Compound  Space group  Case  Theory  Atomic volume [Å3/atom]  observed
CoPdNi2  Pmm2  +2.4% biaxial strain in the (010) plane  DFT (PBEsol)  11.9  -
Ba₄BiAsSb₂O₁₂  #139  +1% strain applied along the [001] axis  PET-MAD-S 1.6 (machine-learned potential)  15.0  -
Cd3SeTe2  P3m1  -  DFT (PBEsol)  32.2  -
Mo  #225  -  r2SCAN meta-GGA  15.9  Mo (Im-3m): volume = 15.58 Å³/atom (diffraction)
BAl₃Sb₄  #25  under an applied pressure of 4.5 GPa  optB88-vdW  23.6  -
2H-ScCuO2  P63/mmc  -1.6% biaxial strain in the (0001) plane  rigid-ion Morse (force field)  12.4  unstrained ScCuO2 (P63/mmc): volume = 12.78 Å³/atom (200 K, diffraction)
AlTiGeN  P-6m2  -3% biaxial strain in the (0001) plane  rev-vdW-DF2  15.6  -
zirconium manganese aluminum arsenide ZrMn₆Al₃As₃  #187  +4.5% equibiaxial strain in (0001)  DFT (PBEsol)  14.8  -
ZrMo3N4  P-6m2  P3m1 order with 6% unlike pairs  r2SCAN meta-GGA  10.5  -
Cu2CN2  I4/mmm  -0.75% biaxial strain in the (100) plane  DFT (PBEsol)  11.8  -
lead titanium tin oxide Pb₂TiSnO₆  #225  +2% strain applied along the [110] axis  MACE-MPA-0 (machine-learned potential)  13.4  -
stannite Cu₂CdGeSe₄  #121  -2.4% equibiaxial strain in (001)  r2SCAN meta-GGA  22.7  -
cesium palladium platinum sulfide Cs₂Pd₂PtS₄  #69  -  DFT (PBE)  28.8  -
wurtzite GaAs  P63mc  -  PET-MAD-S 1.6+D3(BJ) (machine-learned potential)  22.5  GaAs (F-43m): volume = 22.59 Å³/atom (diffraction)
zirconium hafnium oxide Zr₃HfO₈  #123  under an applied pressure of 6 GPa  PET-OMAD-S+D3(BJ) (machine-learned potential)  10.4  -
ilmenite LiNbO₃  -  under an applied pressure of 12 GPa  WC  9.9  LiNbO3 (R-3) at ambient pressure: volume = 11.26 Å³/atom (diffraction)
Ca₃PBi  #221  -  DFT (PBEsol)  30.8  -
Ag4In  P-6m2  +2.4% biaxial strain in the (0001) plane  DFT (PBEsol)  18.4  -
yttrium nitride YN  #194  initialized in the NiAs-type phase  PET-OMAD-S (machine-learned potential)  14.6  YN (Fm-3m): volume = 14.65 Å³/atom (diffraction)
In₂AlAs₂Sb  #156  -2.4% equibiaxial strain in (0001)  MACE-MPA-0 (machine-learned potential)  28.4  -
tetragonal InTe  I4/mcm  -1.5% uniaxial strain along [110]  DFT (PBE)  32.9  unstrained InTe (Fm-3m): volume = 29.22 Å³/atom (diffraction)
intermetallic Pt₂CuAl₆  #139  +1.5% equibiaxial strain in (001)  MACE-MPA-0 (machine-learned potential)  17.2  -
cesium silver magnesium selenide CsAgMgSe₂  #115  -  PET-OMat-S+D3(BJ) (machine-learned potential)  30.6  -
intermetallic Zr₂Fe₃Ga  #194  -  DFT (PBE)  14.9  -